Computed values

Task: estimate the PBE result for the beryllium magnesium oxide BeMg₂O₃ in Imm2, No. 44.
Answer: computed VBM–CBM gap 4.0 eV

Q: What does PBEsol give for ordered Zr₀.₂₅Ti₁.₇₅N in Cm, No. 8 (-2% biaxial strain in the (001) plane)?
A: The computed VBM–CBM gap is 0.0 eV.

Task: estimate the HSEsol result for ordered Ga₀.₈In₀.₂N in R3̄m, No. 166 (+1% biaxial strain in the (0001) plane, other dimensions held).
Answer: computed VBM–CBM gap 1.5 eV
Measurements on Ga0.8In0.2N (alloy, P63mc) find a band gap of 2.4 eV (film, 298 K, n-type, corrected for Fermi energy using interpolated electron mass, resonant Raman scattering).

Q: What does PBE give for the platinum tantalum silicide Pt₂TaSi in Pmc2₁, No. 26 (-0.75% uniaxial strain along [001])?
A: The computed VBM–CBM gap is 0.0 eV.

Q: What does HSE06@PBE give for ordered Cd₀.₂₅Zn₀.₇₅O in P3m1, No. 156 (+0.75% biaxial strain in the (0001) plane)?
A: The computed VBM–CBM gap is 1.7 eV.
Experimentally, Cd0.25Zn0.75O (alloy, P63mc) has a band gap of 2.46 eV (film, near-band-edge luminescence).

Task: estimate the HSE06@PBE result for W2SeTe3 in P3m1.
Answer: computed VBM–CBM gap 1.2 eV

Task: estimate the PBEsol result for TiGe3O6 in P4/mmm.
Answer: computed VBM–CBM gap 1.8 eV

Task: estimate the GW (G0W0@PBE) result for the calcium oxide CaO.
Answer: computed VBM–CBM gap 6.0 eV
In experiments on it, the band gap is 7.0 eV.

Task: estimate the PBE0@PBE result for BP in P63mc (at 10 GPa).
Answer: computed VBM–CBM gap 2.0 eV
In the lab, BP (F-43m) at ambient pressure shows a band gap of 2.1 eV.

Task: estimate the LDA (VWN) result for the tungsten selenide WSe₂ in P6₃/mmc, No. 194 (on the lattice of WS2).
Answer: computed VBM–CBM gap 0.6 eV
Experiment gives unstrained WSe2 (P63/mmc) a band gap of 1.2 eV (indirect).

Task: estimate the HSEsol result for YAlN2 in Cm (on the lattice of InAlN2).
Answer: computed VBM–CBM gap 2.8 eV

Task: estimate the PBE result for the lead calcium titanium oxide PbCaTi₂O₆ in P4/mmm, No. 123.
Answer: computed VBM–CBM gap 1.6 eV

Task: estimate the r2SCAN result for TaWCN in Pm, No. 6 (+4.5% biaxial strain in the (001) plane, other dimensions held).
Answer: computed VBM–CBM gap 0.0 eV

Q: What does PBE give for the gadolinium copper oxide Gd₂CuO₄ in I4/mmm, No. 139 (-3% biaxial strain in the (001) plane)?
A: The computed VBM–CBM gap is 0.0 eV.
Experiment gives unstrained Gd2CuO4 (I4/mmm) an optical gap of 1.36 eV.

Q: What does PBE+D3(BJ) give for Se in P3₁21, No. 152 (-2.4% biaxial strain in the (0001) plane)?
A: The computed VBM–CBM gap is 0.2 eV.
When unstrained Se (hexagonal selenium, P3121) is measured, the band gap is 1.8 eV (quoted experimental value).

Q: What does r2SCAN give for ordered TiVSi₁.₅Sn₀.₅ in Pm, No. 6?
A: The computed VBM–CBM gap is 0.0 eV.